DFT results

At the LMBJ level, CdZn2SeTe2 (space group P3m1) shows a calculated bandgap of 1.40 eV.
According to r2SCANh, BaSeBr (space group Immm) (on the lattice of BaSBr) has a calculated minimum direct energy gap of 2.747 eV.
At the GFN1-xTB (tight binding) level, Ni6PtCoSi8 (space group Pm) (-2% biaxial strain in the (001) plane) (remark: doubtful: it relaxed to a cell whose proportions differ from the given one's by over 8%) shows a mean atomic volume of 13.7 Å3/atom.
At the MACE-MPA-0 (machine-learned potential) level, InTi4O3 (space group P6_3/mmc) (remark: without LO-TO splitting) shows a maximum zone-center phonon frequency (no LO-TO splitting) of 413 1/cm.
At the r²SCAN level, PtMn3 (space group Pm-3n) shows an E_form of -0.23 eV atom⁻¹.
At the PBEsol level, Ti3TaRu3Co (space group P4mm) shows a calculated bandgap of 0.00 eV.
According to MACE-MPA-0+D3(BJ) (machine-learned potential), C28H32CdO9 (space group C2) has a mean atomic volume of 9.8 Å3/atom. In the lab, it shows a volume of 9.73 Å³/atom (295 K, diffraction).
At the vdW-DF-C09 level, MnCuSr2O3Se (space group P4/nmm) shows a density of states N(E) averaged over approximately E_F ± 0.4 eV of 0.221 states/eV per atom, a spin polarization ratio near the Fermi energy of 68.78 % and a largest single-site spin moment (m_max) of 3.477 Bohr magnetons. Experimentally, it has an ordered moment of 3.76 μB (for Mn, neutron powder diffraction).